Simulation summary

crystal	symmetry	system	method	remark	result	lab value
antimony telluride (Sb₂Te₃)	P2₁/m	-	MACE-MPA-0+D3(BJ) (machine-learned potential)	doubtful: it relaxed to a cell whose proportions differ from the given one's by over 8%	volume 33 Å³ per atom	Sb2Te3 (R-3m): volume 31.97 Å³/atom (302 K, diffraction)
Ir₃MnNb₂	Cmmm	moments aligned in the same direction	r2SCAN	doubtful	volume 15 Å³ per atom	-
CaPd4O8	R-3m	-	LDA	-	density of states within about 0.4 eV of the Fermi level 0.754 states/eV per atom	-
dicobalt carbide (Co₂C)	Pbcn	-	PBEsol	-	density of states within about 0.4 eV of the Fermi level 1.088 states/eV per atom; shear modulus (Hill average) 97.66 GPa; Young's modulus (Hill average) 264.3 GPa; Poisson's ratio (Hill average) 0.353; longitudinal speed of sound in a polycrystal 7.244 km/s; transverse speed of sound in a polycrystal 3.451 km/s	-
S₂Se₂Te₂W₃	P3m1	pressure: 0.5 GPa	GW (G0W0 from HSE06)	doubtful: the step to a band edge, which was taken from another method's bands, may not hold here	calculated smallest direct gap 2.156 eV	-
CdF₄H₂	C2/m	pressure: 5 GPa	PET-OMAD-S (machine-learned potential)	-	volume 10 Å³ per atom	-
Al₅Pd₃Ru₃Sn	Cmm2	+1% isotropic strain within the (001) plane	PBEsol	-	density of states within about 0.4 eV of the Fermi level 0.249 states/eV per atom; energy relative to the unstrained cell 2.805 meV/atom; mean in-plane stress, positive in tension 3.220 GPa	-
SiSm₂Zn	P4/mmm	-	PBEsol	-	mean Fermi velocity 0.625 10⁵ m/s; spin polarisation near the Fermi level 88.33 %; largest spin moment on one atom 5.445 μB	-